Computed values

According to DFT-r2SCAN, hafnon (HfSiO₄) has a volume of 10.8 Å³/atom. Experiment gives it a volume of 10.73 Å³/atom (diffraction).
According to DFT-r2SCAN, orthorhombic Y₂W₃O₁₂ has a volume of 21.1 Å³/atom.